With r²SCAN+rVV10, we obtain for Hf2WSiO8 in R3m, #160 (remark: doubtful: a missing or small moment may come from starting with too little spin, or none) a mean density of states in a window of roughly ±0.4 eV centred on EF of 0.374 states/eV per atom. With DFT (LDA), we obtain for cubic nickel chromite (under uniaxial strain of -2.25% in the [001] direction) a mean density of states in a window of roughly ±0.4 eV centred on EF of 0.602 states/eV per atom, a spin polarization near EF of 85.38 % and a largest on-site spin moment of 2.534 Bohr magnetons. Experiment gives unstrained NiCr2O4 (Fddd) an ordered moment of 1.83 μB (for Ni, 2 K, neutron powder diffraction). Calculations on TaSi5C6 in P3m1, #156 with DFT-PBE yield a mean density of states in a window of roughly ±0.4 eV centred on EF of 0.210 states/eV per atom. With DFT-PBE, we obtain for WTiRu2O8 in P2/m, #10 a mean density of states in a window of roughly ±0.4 eV centred on EF of 0.543 states/eV per atom. Calculations on B2 MnNi in Pm-3m with DFT-PBE (remark: not the ground state) yield a mean density of states in a window of roughly ±0.4 eV centred on EF of 0.841 states/eV per atom and a largest on-site spin moment of 3.426 Bohr magnetons. With AM05, we obtain for Hf6C5 in C2/m, #12 a mean density of states in a window of roughly ±0.4 eV centred on EF of 0.227 states/eV per atom. Calculations on HfNb5N6 in P-6m2, #187 with DFT-PBE yield a mean density of states in a window of roughly ±0.4 eV centred on EF of 0.239 states/eV per atom. With DFT (r2SCAN), we obtain for Ta3AlC2 MAX phase (under biaxial strain of +2.4% in the (10-10) plane, other dimensions fixed) a mean density of states in a window of roughly ±0.4 eV centred on EF of 0.197 states/eV per atom, a strain energy of 25.34 meV per atom and an average of the two in-plane principal stresses (tension taken as positive) of 12.15 GPa. With DFT-PBE, we obtain for Cd3MnO4 in Pm-3m (-4.5% uniaxial strain along [001]) a mean density of states in a window of roughly ±0.4 eV centred on EF of 0.061 states/eV per atom and a largest on-site spin moment of 4.342 Bohr magnetons. Calculations on ordered Ta0.5Nb0.5Co2 in P-6m2, #187 (+1% equibiaxial strain in (0001)) with DFT-PBEsol yield a mean density of states in a window of roughly ±0.4 eV centred on EF of 1.429 states/eV per atom, a spin polarization near EF of -6.72 %, a largest on-site spin moment of 0.616 Bohr magnetons, a strain energy of 2.714 meV per atom and an average of the two in-plane principal stresses (tension taken as positive) of 4.035 GPa. With DFT-PBE, we obtain for Ti3VO8 in P-4m2 (at 7.5 GPa) a mean density of states in a window of roughly ±0.4 eV centred on EF of 0.226 states/eV per atom, a spin polarization near EF of 87.95 % and a largest on-site spin moment of 0.763 Bohr magnetons. Calculations on Pd2Te2SeS in P3m1 (P3m1 order with 12% unlike pairs) with DFT (LDA) yield a mean density of states in a window of roughly ±0.4 eV centred on EF of 0.442 states/eV per atom and a configurational energy relative to the ordered P3m1 structure containing 50% unlike pairs of 20.11 meV per atom.